First-principles data

Task: estimate the r2SCAN+rVV10 result for Mg2HgCdSe4 (Pmn21).
Answer: shear modulus 15 GPa and E 40 GPa

Task: estimate the DFT (r2SCAN) result for Ag₁₆Hg₇PdGe₈S₃₂ (No. 1).
Answer: maximum magnetic moment on an individual atom 0.79 μ_B, volume magnetization μ0M 0.00 T and energy of the lowest non-ferromagnetic order relative to the ferromagnetic state -2 meV per magnetic atom

Q: What does DFT (r2SCAN) give for ordered Hf₀.₅Zr₁.₅C (No. 166)?
A: The shear modulus is 74 GPa and the E is 189 GPa.

Task: estimate the r2SCAN+rVV10 result for Cu₂TiSe₃ (No. 12).
Answer: shear modulus 31 GPa and E 80 GPa

Task: estimate the a fit to the RPA's screening (on r2SCAN's bands) result for Cs₃Y₃HgCd₂Se₉ (No. 63).
Answer: reciprocal screening length 1.19 Å⁻¹

Q: What does DFT (r2SCAN) give for LaAl₁₂ (No. 139)?
A: The E_ads(O) from r2SCAN is -2.024 eV.

Task: estimate the DFT (r2SCAN) result for the neutral Vac_N defect in α-Ca₃N₂ (remark: unsure).
Answer: ΔM_tot per vacancy 0.00 μ_B

Task: estimate the r2SCANh result for ZrTi₁₅Sn₈O₄₈ (No. 5).
Answer: bandgap calculated with spin–orbit coupling (SOC) 3.30 eV, crystallographic density Dx 5.42 g/cm³ and decomposition energy (negative if stable) 61 meV per atom

Q: What does DFT (LDA) give for Hf₄GaAlC₂ (No. 187)?
A: The shear modulus is 113 GPa and the E is 272 GPa.

Q: What does DFT (r2SCAN) give for a neutral Zr vacancy in ZrGe (Pnma)?
A: The ΔM_tot per vacancy is 0.00 μ_B.

Task: estimate the DFT (r2SCAN) result for ordered ZnTe₀.₁₂₅Se₀.₈₇₅ (No. 216).
Answer: net magnetization 0.00 μB per atom

Task: estimate the hybrid DFT (HSE06) result for Pd₂S₃ (No. 59).
Answer: calculated band gap 1.05 eV

Task: estimate the DFT (r2SCAN) result for WPt2 (Immm).
Answer: bulk modulus 316 GPa

Task: estimate the hybrid DFT (HSE06) result for Na₂ZrTeO₆ (No. 148).
Answer: calculated band gap 4.62 eV

Q: What does r2SCAN+D4 give for GeSi₂As₃ (No. 12)?
A: The exfoliation energy (E_exf) is 15.1 meV/Å² and the exfoliation energy without dispersion correction is 3.65 meV/Å².

Task: estimate the DFT (r2SCAN) result for PrRh₂Si₂ (No. 139).
Answer: shear modulus 89 GPa and E 221 GPa

Task: estimate the DFT (r2SCAN) result for Y2Zn2Te (P-6m2).
Answer: ΔEf -0.90 eV/atom

Task: estimate the DFT (r2SCAN) result for Nb₄₈GaSi₁₅ (No. 1).
Answer: bulk modulus 189 GPa

Q: What does RPBE give for the (0001) surface of HfMn6Ge6 (P6/mmm)?
A: The DFT-RPBE adsorption energy E_ads of H is 0.05 eV, the DFT-RPBE adsorption energy E_ads of N is -0.59 eV and the RPBE adsorption energy difference E_ads(H) − E_ads(N) is 0.64 eV.

Q: What does DFT (r2SCAN) give for the (101̄2) Ca₁₀Si₃O₁₂(SO₄)₃F₂ surface (No. 174)?
A: The surface energy γ is 0.88 J m⁻².

Q: What does r2SCAN+rVV10 give for LuB₄ (No. 127)?
A: The ΔEf is -0.61 eV/atom.

Task: estimate the DFT (r2SCAN) result for Ag2BiO3 (Pnn2).
Answer: net magnetization 0.00 μB per atom

Q: What does DFT (r2SCAN) give for the (0001) Ca₄N₂HBr surface (No. 166)?
A: The surface energy γ is 0.54 J m⁻².

Q: What does r2SCAN+rVV10 give for In4SbSe3 (I4/mmm)?
A: The area fraction of {001} facets in the Wulff shape is 13.6 %.

Q: What does a Pourbaix diagram (r2SCAN, with tabulated energies of ions and oxides) give for BaMgO₂ (No. 152) (pH: 7)?
A: The aqueous decomposition free energy ΔG_pbx at 1.23 V and pH 7 is 0.85 eV/atom, the mole fraction of constituent elements other than O and H leached or evolved as gas at 1.23 V, pH 7 is 100 % and the PBR based on oxygen-containing solid products (pH 7, 1.23 V) is 0.0.

Q: What does DFT (r2SCAN) give for the (100) Ti₂Co₅GaB₂ surface (No. 127)?
A: The surface energy γ is 2.76 J m⁻².

Q: What does hybrid DFT (HSE06) give for CsSbS2 (P21/c)?
A: The calculated band gap is 2.61 eV.

Q: What does G0W0 with spin-orbit coupling give for NaAgTe (No. 62)?
A: The calculated band gap is 1.29 eV.

Q: What does r2SCAN+rVV10 give for Ba₃In₂O₅Cl₂ (No. 139)?
A: The V/N is 18.7 Å^3/atom.
When it is measured, the volume is 18.64 Å³/atom (diffraction).

Task: estimate the r2SCAN+rVV10 result for Mg2Ag6Ga (P-62m).
Answer: shear modulus 35 GPa and E 93 GPa

Q: What does DFT (r2SCAN) give for the neutral Vac_Cu defect in Cu₂InS₃ (No. 43)?
A: The ΔM_tot per vacancy is 0.00 μ_B.

Task: estimate the BEEF-vdW, on RPBE's structures result for the (301) surface of MgPd4Au4 (I4/mmm) (slab: large).
Answer: E_ads(O) from BEEF-vdW 1.26 eV, ΔE_OOH* (BEEF-vdW) 3.30 eV and BEEF-vdW adsorption energy difference E_ads(O) − E_ads(OOH) -2.04 eV